[DFT (PBEsol)] VFe(110) slab in Pm3̄m, No. 221, 12.0 Å thick: electronic density of states near the Fermi level (within about 0.2 eV) = 1.137 states/eV per atom, degree of spin polarisation around E_F = 43.23 %, highest spin moment of any atom = 0.864 μB
[HSE06@PBE] LiAsSe₂(110) slab in C2/m, No. 12, 10.8 Å thick: computed band gap = 0.95 eV [expt.: bulk LiAsSe2 (Cc): band gap 1.11 eV (powder)]
[DFT (PBE)] Zn₈Se₂Te₅S in Pm, No. 6: average electron effective mass = 0.09 mₑ
[PBE0@PBE] orthorhombic GeS, 2D sheet, layer count 3: electron affinity χ = 2.96 eV [expt.: GeS (Pnma): electron affinity 4.11 eV (photoemission ionisation energy minus band gap)]
[DFT (PBE)] ordered Ta₀.₄Nb₀.₆N in Amm2, No. 38: electronic density of states near the Fermi level (within about 0.4 eV) = 0.098 states/eV per atom
[DFT (PBE)] WIrO₆ in P4/mmm, No. 123: electronic density of states near the Fermi level (within about 0.4 eV) = 0.425 states/eV per atom
[DFT (PBEsol)] SiGe3O8 in Immm, B substituting for Ge (site 1 of 2), 11.1% B: a = 5.621 Å, length of lattice vector b = 6.174 Å, c lattice constant = 6.216 Å, avg. dopant–NN distance (6 neighbors) = 1.966 Å, volume change per atom = -0.377 %
[DFT (PBEsol)] ordered Cd₀.₅Hg₀.₅Se(112̄0) slab in P3m1, No. 156, 8.7 Å thick: computed minimum direct band gap = 1.068 eV
[SCAN] TiO₂(101̄1) slab in P3₁21, No. 152, 7.8 Å thick (remark: doubtful: it includes the strain energy of another functional's geometry): surface energy σ = 0.31 J/m² [expt.: TiO2 (rutile, P42/mnm): mean surface energy 2.2 J/m² (anhydrous surface)]
[DFT (PBE)] PbSiC₂(112̄0) slab in R3m, No. 160, 8.5 Å thick: surface energy σ = 1.08 J/m²
[DFT (r2SCAN)] ordered Si₀.₅Ge₀.₅(112̄0) slab in P6̄m2, No. 187, 11.7 Å film with H-terminated surfaces: surface energy referenced to the bulk and molecular H₂ = 0.241 J/m²
[DFT (r2SCAN)] CuAl2-type AgIn₂: electronic density of states near the Fermi level (within about 0.4 eV) = 0.363 states/eV per atom
[PBE+D3(BJ)] NaLiNb2Br12 in Pc (remark: doubtful): average electron effective mass = 2.01 mₑ
[HSE06@PBE] ordered Mg₀.₅Zn₀.₅O in Cm, No. 8: computed minimum direct band gap = 3.580 eV [expt.: Mg0.5Zn0.5O (alloy, P63mc): band gap 4.5 eV (film)]
[SevenNet-l3i5 (machine-learned potential)] Ni2Ge3 in P-3m1: average volume per atom = 14.7 Å³ per atom
[HSE06@PBE] SnGeSi₄(010) slab in Imm2, No. 44, 6.0 Å film with H-terminated surfaces: electron affinity χ = 3.17 eV
[HSE06@PBE] orthorhombic tridymite (SiO₂) in C222₁, No. 20: computed band gap = 7.27 eV [expt.: SiO2 (hexagonal, P3121): band gap 8.9 eV (direct)]
[GFN1-xTB (tight binding)] Ge₂Si in P3m1, No. 156, neutral Si vacancy (site 2 of 2), +4.5% biaxial strain in the (0001) plane (cubic {111}), 24-atom supercell: computed ε(lowest unoccupied) − ε(highest occupied) = 0.000 eV
[DFT (PBE)] Na₄PdPtAs₄(100) slab in C2/m, No. 12, 20.4 Å thick: computed band gap = 0.00 eV
[DFT (PBEsol)] CuAl₃(111) slab in Pm3̄m, No. 221, 11.2 Å thick: surface energy σ = 0.93 J/m²
[BLYP] Cu in Fm-3m, (001) surface, 3.6 Å film (remark: doubtful: it includes the strain energy of another functional's geometry): surface energy σ = 0.86 J/m² [expt.: Cu (Fm-3m): mean surface energy 1.6 J/m² (solid just below melting point, approximate)]
[DFT (PBEsol)] C15 CaNi2 in Fd-3m, neutral Ca-on-Ni antisite, 24-atom cell: electronic density of states near the Fermi level (within about 0.4 eV) = 0.708 states/eV per atom
[DFT (PBEsol)] Ga₂AlN₃ in Imm2, No. 44, Hg on the Ga site, 1 out of 10 (remark: doubtful: the moment doesn't fit the electron count, so bands are partly filled on this k-mesh): computed widest band gap in the vicinity of the Fermi level = 1.808 eV, computed ε(lowest unoccupied) − ε(highest occupied) = 0.000 eV [expt.: Ga2AlN3 (alloy, P63mc): band gap 4.09 eV (film, photoluminescence peak)]
[PET-MAD-S 1.6 (machine-learned potential)] HgZnSeTe(112̄0) slab in P3m1, No. 156, 10.8 Å thick: surface energy σ = 0.24 J/m²